Simulation summary

| formula | space group | case | functional | remark | result | experimental value |
|---|---|---|---|---|---|---|
| trigonal Co2PCl | P3m1, no. 156 | - | GGA-PBE | doubtful: it includes the strain energy of another functional's geometry | enthalpy of formation 0.0 eV per atom | - |
| TaPt3SSe7 | P3m1 | - | rev-vdW-DF2 | - | mean density of states in a window of roughly ±0.4 eV centred on EF 0.321 states/eV per atom | - |
| rhombohedral lutetium scandium oxide (LuScO3) | R3m, no. 160 | under uniaxial strain of -1.5% in the [0001] direction | revPBE | - | calculated band gap 2.9 eV | - |
| mcconnellite (copper(I) chromite) | - | - | GGA-PBE | not the ground state | direction-averaged hole mass mh (harmonic mean) 2.713 m0; maximum site-projected spin moment 2.844 μ_B | ordered moment = 2.8 μB (single crystal, for Cr, 5 K, neutron diffraction) |
| orthorhombic OsPt2 | Immm, no. 71 | - | GGA-PBE | - | lowest optical phonon frequency at Γ (imaginary shown as negative) 99.27 cm^-1 | - |
| tetragonal Ta3Nb4N7 | I4/mmm, no. 139 | -2% isotropic strain within the (001) plane | MACE-MPA-0 (machine-learned potential) | - | atomic volume 11 A^3/atom | - |
| orthorhombic Ga4Al2P5As | Pmm2, no. 25 | under uniaxial strain of -0.5% in the [010] direction | GGA-PBEsol | - | calculated band gap 1.3 eV | - |
| trigonal MgCdZn4O6 | P3m1, no. 156 | under uniaxial strain of +0.5% in the [1-100] direction | HSE06@PBE | - | calculated band gap 1.8 eV | - |
| monoclinic In3Cu5O4 | Cm, no. 8 | at a pressure of 2.5 GPa | r²SCAN | - | unit cell dimension a 5.861 Å; cell length b 6.118 Å; unit-cell edge length c 10.26 Å; volumetric mass density 6.556 g/cm³; mean nearest-neighbour distance 1.913 Å; minimum distance from Cu to its nearest neighbors 1.783 Å | - |
| Ga3AlP3As | R3m | - | PW91 | - | direction-averaged hole mass mh (harmonic mean) 0.232 m0 | - |
| rhombohedral Pt4Pd | R-3m, no. 166 | +0.8% isotropic strain within the (0001) plane | GGA-PBE | - | mean density of states in a window of roughly ±0.2 eV centred on EF 1.902 states/eV per atom; energy relative to the unstrained structure 1.889 meV atom⁻¹; mean biaxial stress (tension positive) 2.326 GPa | - |
| rhombohedral BFO | - | +1.5% isotropic strain within the (0001) plane | CHGNet 0.3.0 (machine-learned potential) | - | energy relative to the unstrained structure 3.067 meV atom⁻¹; mean biaxial stress (tension positive) 2.604 GPa | - |